Computed values

[optB88-vdW] Ca2LaNbO6 (calcium lanthanum niobium oxide) (R3), S(O) center (next to 2 Ca, 1 La and 1 Nb), 1 in 18 (remark: doubtful: it includes the strain energy of another functional's geometry): energy of substitution = 3.2 eV
[WC] B2 CuPd (Pm-3m), Hf(Cu) center, 1 in 16: mean density of states in a window of roughly ±0.4 eV centred on EF = 0.535 states/eV per atom
[PET-OMAD-S (machine-learned potential)] Heusler AlRu2Nb, Ga(Al) center, 1 in 8: energy of substitution = 0.5 eV
[r²SCAN+D3(BJ)] FGT (P63/mmc), atomically thin sheet, 1 layer: mean density of states in a window of roughly ±0.2 eV centred on EF = 0.452 states/eV per atom, spin polarization near the Fermi level = 28.10 %, max. atomic spin moment ms = 2.818 μB
[hybrid DFT (HSE06)] BiSbTe3 (R3m), sheet, 2 layers (remark: doubtful): IP = 5.1 eV
[vdW-DF] Sr7In3O2 (strontium indium oxide) (P2/m), Zn(In) center (next to 2 In and 10 Sr), 1 in 6 (remark: doubtful: it includes the strain energy of another functional's geometry): energy of substitution = 0.9 eV
[PET-MAD-S 1.6 (machine-learned potential)] Rh-In-Ga-Al compound Rh8InGaAl6 (I4/mmm): polycrystalline transverse sound velocity = 3.241 km s⁻¹, elastic-constant Debye temperature TD = 449.1 K
[DFT-PBEsol] Ba2WO5 (barium tungsten oxide) (Pnma): calculated largest Eg near the Fermi energy = 2.849 eV, calculated energy gap between occupied and unoccupied states = 2.849 eV [experiment: band gap 3.9 eV (powder, UV-vis diffuse reflectance)]
[SOGGA] (100)-oriented ZnSr2PAs surface (P21/m), 14.1 Å film: IP = 2.9 eV
[DFT-PBEsol] beta-tridymite silica (P63/mmc): V/N = 17 Å^3/atom [experiment: volume 15.23 Å³/atom (diffraction)]
[r²SCAN+rVV10] VCr2Mn3 (P4/mmm), W substituting for Cr, 1 in 8: mean density of states in a window of roughly ±0.4 eV centred on EF = 1.165 states/eV per atom
[BEEF-vdW] Sb2Te2Se (Cm): formation energy per atom = -0.2 eV per atom